Cu₂GaBSe₄ in I4̄, tetragonal, (101) surface by r2SCAN -> surface energy σ 0.39 J m-2
Ba₄Sn₂Bi₅ in I4/mmm, tetragonal by r²SCAN+rVV10 -> cell volume per atom 41.0 Å³ per atom
BaY₂Si₂O₇F₂ in P1̄, triclinic by r2SCAN -> ρ_calc 4.63 g/cc, decomposition energy ΔEd (compound minus competing phases) -7 meV per atom, atomization energy per atom 6.61 eV/atom
SiSe (silicon monoselenide) in Pmna, orthorhombic by HSE06 -> calculated Eg (direct) 1.13 eV
RbPO₃ (rubidium polyphosphate) in P2₁/c, monoclinic by r²SCAN+rVV10 -> magnetization M 0.00 μB per atom
Mn₈Co in I4/mmm, tetragonal by r2SCAN -> largest local moment 3.77 Bohr magnetons, magnetization 0.00 T, magnitude of the spin polarization at the Fermi level 0.00 %
BaCo₂(PO₄)₂ in P3̄, trigonal by r²SCAN+U -> formation energy per atom -2.44 eV/atom
Ra₂CuScO₄ in P4/mmm, tetragonal by HSE06 -> calculated E_gap 3.65 eV
CaSnSiO5 in C2/c by HSE06 -> calculated E_gap 5.33 eV
CuP2 in P21/c by r²SCAN with independent particles and HSE06's gap, where absorption reaches 1 per μm (remark: by direct transitions alone, 0.43 eV above the indirect gap) -> E(α = 1 μm⁻¹) 1.88 eV
alpha-praseodymium, (101̄0) surface by r2SCAN -> E_vac − EF 3.11 eV [experiment: Pr (P63/mmc): work function = 2.7 eV (value at 0 K)]
NiSbO₄ in I4₁md, tetragonal by r2SCAN (remark: only rough, in a semimetal) -> ωp,mid/ωp,max (principal values) 1
Al₂GeSe in I4̄2d, tetragonal by HSE06 -> electron complexity factor (HSE06) 1.8, minimum eigenvalue of the electron effective mass tensor at the HSE06 level 0.34 m_e, me* (HSE06, heaviest direction) 0.45 m_e, smallest HSE06 direct gap between the first and second conduction bands near the band edge 0.00 eV, assured electron complexity factor (HSE06) 1.8, assured m*_DOS,e (HSE06) 0.59 m_e
CaMn₂O₄ in Fddd, orthorhombic by r²SCAN+U -> cell volume per atom 11.8 Å³ per atom [experiment: CaMn2O4 (Pbcm): volume = 10.82 Å³/atom (20 K, diffraction)]
YCoCu in Imma, orthorhombic by r2SCAN -> bulk modulus 99 GPa
InAsTe₃ in P2₁/c, monoclinic by HSE06 -> formation energy per atom -0.09 eV/atom